DFT results

Ba$_2$TlVO$_6$ [I4/m, no. 87] by r2SCAN meta-GGA (remark: doubtful) => hole mass (harmonic mean over directions) 0.787 m_e, shear modulus (Hill average) 69.11 GPa, Young's modulus (Hill average) 178.9 GPa, elastic constant C11 237.7 GPa, elastic constant C12 97.93 GPa
Ta$_2$Ru$_2$VN$_5$ [P$\bar{6}$m2, no. 187] by HISS => calculated band gap 0.00 eV
Sn3S4Te2 [P3m1] by sX-LDA => density of states within about 0.2 eV of the Fermi level 0.206 states/eV per atom
KNa$_5$O$_2$S [Cm, no. 8] by DFT-LDA => volume 20.2 Å³/atom
MnP-type NiSi [Pnma, no. 62], under uniaxial strain of -2% in the [100] direction by DFT (PBEsol) (remark: without LO-TO splitting) => highest zone-center phonon frequency 410 cm-1; vs experimental value: NiSi (Pnma): highest zone-centre phonon 398 cm⁻¹ (film, Raman scattering at room temperature)
Mg3Sc3Rh2 [P-62m] by r2SCAN meta-GGA => phonon-limited resistivity at 300 K 36.5 μΩ cm
Hf$_2$NS [P6$_3$/mmc, no. 194] by HISS => calculated band gap 0.00 eV
CoNi$_2$Al$_3$ [P$\bar{3}$m1, no. 164] by vdW-DF3-opt1 => volume 11.7 Å³/atom
Sc$_3$AlN$_4$ [Pm$\bar{3}$m, no. 221], biaxially strained by +3% in the (001) plane by PET-OMat-S (machine-learned potential) => volume 11.4 Å³/atom
MgCdSeS [P1] by PET-MAD-S 1.6 (machine-learned potential) => formation energy -1.13 eV/atom
Sr$_2$Sc$_2$Si$_2$PN$_5$ [P1, no. 1] by r2SCAN meta-GGA => density 3.818 g/cm³, mean distance to the nearest neighbour 1.976 Å, lattice constant a 5.738 Å, lattice constant b 5.941 Å, lattice constant c 5.955 Å, mean distance from the Sc site to its first shell of neighbours 2.142 Å
monoclinic Ag$_2$CO$_3$ by DFT (PBEsol) => calculated band gap 0.46 eV; vs experimental value: band gap 2.5 eV (monoclinic)
Ga$_6$PAs$_5$ [P$\bar{4}$m2, no. 115] by DFT (PBEsol) => calculated smallest direct gap 0.620 eV
Mg$_3$CdPt$_4$In$_4$ [P$\bar{4}$3m, no. 215] by DFT (PBEsol) => bulk modulus 94 GPa
Sn2SeTe [R-3m] by r2SCAN meta-GGA => lowest optical phonon at the zone centre (negative if imaginary) -53.65 cm⁻¹
Nb$_2$VZn [P4/mmm, no. 123] by DFT (PBEsol) => bulk modulus 172 GPa
K$_4$CdAs$_2$ [R$\bar{3}$m, no. 166], fixed K$_4$CdP$_2$ cell by r2SCAN meta-GGA => mean distance to the nearest neighbour 2.941 Å, mean distance from the As site to its first shell of neighbours 2.462 Å
MgYCu$_3$Ag [R3m, no. 160] by optB86b-vdW (remark: doubtful: it includes the strain energy of another functional's geometry) => formation energy -0.22 eV/atom
Ta3Nb5Au2 [Amm2] by r2SCAN+SOC (remark: doubtful: it includes the strain energy of another functional's geometry) => formation energy -0.09 eV/atom
wurtzite ZnSe [P63mc], +3.6% shear strain between [11-20] and [1-100] by r2SCANh => calculated band gap 2.44 eV; vs experimental value: unstrained ZnSe (wurtzite, P63mc): band gap 2.8 eV (0 K, direct)
Ba$_2$Sr$_2$SbBr$_5$ [Immm, no. 71] by DFT (PBEsol) => calculated band gap 1.38 eV
V$_7$W [I4/mmm, no. 139] by DFT (PBEsol) (remark: without LO-TO splitting) => highest zone-center phonon frequency 282 cm-1
CaAu2Ga3 [P6/mmm] by HSE06 hybrid DFT => bulk modulus 76 GPa
ScPb [Cmcm, no. 63] by r2SCAN meta-GGA => calculated band gap 0.00 eV